Zn5BeGa2Al10O24 (space group C2) was studied in derived from a search for surface states (r²SCAN) (remark: may differ on a face or cut of like energy), where its surface band gap as a percentage of the bulk gap at the semi-local level equals 88 %.
Within r2SCAN meta-GGA, Ba₂Ta₁₅O₃₂ (space group R-3) is found to have a density of 9.30 g/cm3, an energy above the convex hull of competing phases of -17 meV atom⁻¹, a crystal binding energy relative to isolated atoms of 7.39 eV per atom and a density of states at the Fermi energy of 0.20 per eV per atom.
Ca₈Hf₃GeO₁₆ (space group P2₁/m) (ion: Mn2+) was studied in r²SCAN+U, scaled to measurement, where its Mn²⁺ emission energy (r2SCAN+U) equals 1.78 eV.
Cu₈Al (space group P-31m) was studied in r2SCAN meta-GGA, where its V/N equals 11.8 Å^3/atom.
A (110) slab of Er₂Pt₉Ga₃ (space group C2/c) was studied in r2SCAN meta-GGA, where its surface formation energy equals 1.53 J m⁻².
Within r2SCAN meta-GGA, a (01-12) slab of Ba₃W₂O₉ (space group R-3c) is found to have a surface formation energy of 0.44 J m⁻².
Within HSE06 hybrid DFT, Cs₂Y₁₀Ta₂O₂₁ (space group P2₁/m) is found to have a calculated electronic band gap of 4.36 eV.
Within r2SCAN meta-GGA, Mg₂ZnO₃ (space group P4/mmm) is found to have a calculated electronic band gap of 2.82 eV.
Within r2SCAN meta-GGA, BaAgScSe3 (space group Cmcm) is found to have a bulk modulus K of 51 GPa.
Cu₁₁Hg₆CdSn₅BTe₂₄ (space group P1) was studied in HSEsol (remark: with spin-orbit coupling), where its energy above the convex hull of competing phases equals 21 meV atom⁻¹.
A (001) slab of B₂AsP (space group Cmmm) was studied in r2SCAN meta-GGA, where its surface formation energy equals 1.28 J m⁻².
Experimentally, AgI (P63mc) has a volume of 34.03 Å³/atom (diffraction). Within r2SCAN meta-GGA, beta-AgI (space group P63mc) is found to have a V/N of 35.6 Å^3/atom.
Within r2SCAN meta-GGA, Fe₂PdAu (space group P4mm) is found to have a largest atomic magnetic moment of 3.14 μB, a magnetic polarization J of 1.29 T, an abs((N_↑ − N_↓)/(N_↑ + N_↓)) at EF of 67 % and an energy of the lowest non-ferromagnetic order relative to the ferromagnetic state of 9.6 meV per magnetic atom.
Ge11Si5O32 (space group Cmmm) was studied in r²SCAN, averaged at 300 K, over all directions, where its mean hole effective mass mh* equals 1.54 m_e.
Within r2SCAN meta-GGA, a (10-12) slab of Ta₂Ru₄SnGe (space group P-3m1) is found to have a surface formation energy of 1.61 J m⁻².
LaYO3 (space group Cm) was studied in HSE06 hybrid DFT, where its calculated Eg^dir equals 5.33 eV, its calculated SOC-corrected band gap equals 5.08 eV, its density equals 6.00 g/cm3 and its energy above the convex hull of competing phases equals 52 meV atom⁻¹.